Within DFT (r2SCAN), cubic F6 In2 Mg1 Mn1 (Fm-3m, cubic) (remark: doubtful) is found to have a hole effective mass (harmonic mean over directions) of 7.386 m0.
Ti2PdAu (Fm-3m) was studied in PET-OMat-S (machine-learned potential) (remark: without LO-TO splitting), where its highest-frequency Γ mode without LO–TO splitting equals 193 cm-1.
Ti2Si5C7 (R3m) was studied in GFN1-xTB (tight binding), where its hole effective mass (harmonic mean over directions) equals 1.330 m0.
Within r2SCAN+rVV10, trigonal Ge1 Pb2 Si1 (P3m1, trigonal) (remark: doubtful: it includes the strain energy of another functional's geometry) is found to have an E_f of 0.37 eV/atom.
orthorhombic B2 Cr1 W1 (Amm2, orthorhombic) was studied in hybrid DFT (HSE06), where its theoretical energy gap equals 0.00 eV.
trigonal Cu1 Mg3 Ni2 (P-3m1, trigonal) was studied in DFT (PBEsol), where its lowest optical phonon frequency at Γ (imaginary shown as negative) equals 109.2 cm-1.
Within OFR2, tetragonal Ir2 Mo5 Ta1 (P-4m2, tetragonal) is found to have an electronic DOS in a window of about ±0.2 eV centered on the Fermi energy of 1.091 states/eV per atom.
Within DFT (r2SCAN), LuSc3S4F4 (I4mm) (+1.5% biaxial strain in the (110) plane) is found to have a theoretical energy gap of 1.10 eV.
rhombohedral As1 Ca1 I1 Sr1 (R3m, rhombohedral) was studied in PET-OMAD-S (machine-learned potential), where its elastic modulus C44 equals 17.52 GPa, its Poisson's ratio (Voigt–Reuss–Hill average) equals 0.234, its speed of sound (longitudinal, polycrystalline) equals 3.578 km s⁻¹, its isotropic aggregate VS equals 2.110 km s⁻¹ and its Debye temperature from elastic constants equals 218.8 K.
tetragonal Al4 As2 Bi1 N1 (I-4, tetragonal) was studied in DFT (LDA) (remark: without LO-TO splitting), where its highest-frequency Γ mode without LO–TO splitting equals 555 cm-1.
Within hybrid DFT (HSE06), WTiSiGe (Pmm2) (remark: doubtful: it includes the strain energy of another functional's geometry) is found to have an E_f of -0.21 eV/atom.
rhombohedral aluminum carbide ([1-100] axis strained uniaxially by -1.5%) was studied in CHGNet 0.3.0 (machine-learned potential), where its strain energy equals 1.332 meV/atom and its applied uniaxial stress (σ > 0 for tension) equals -2.276 GPa.
trigonal La1 Ni2 Sc1 Sn2 (P-3m1, trigonal) (shear strain of +1.5% between the [11-20] and [0001] directions) was studied in DFT (r2SCAN), where its theoretical energy gap equals 0.00 eV.
hexagonal K2 S1 Se1 (P6_3mc, hexagonal) (+1.5% biaxial strain parallel to (0001)) was studied in DFT (r2SCAN), where its strain component in the direction normal to (0001) equals -1.170 %.
InGaAlBP4 (I-4) was studied in SCAN, where its E_f equals -0.36 eV/atom.
In experiments on N2 (Pa-3), the optical gap is 8.5 eV (film, 6 K, VUV absorption). Within HSE06+D3, hexagonal nitrogen (P6_3/mmc, hexagonal) ([11-20] axis strained uniaxially by +1.5%) is found to have a theoretical energy gap of 9.23 eV.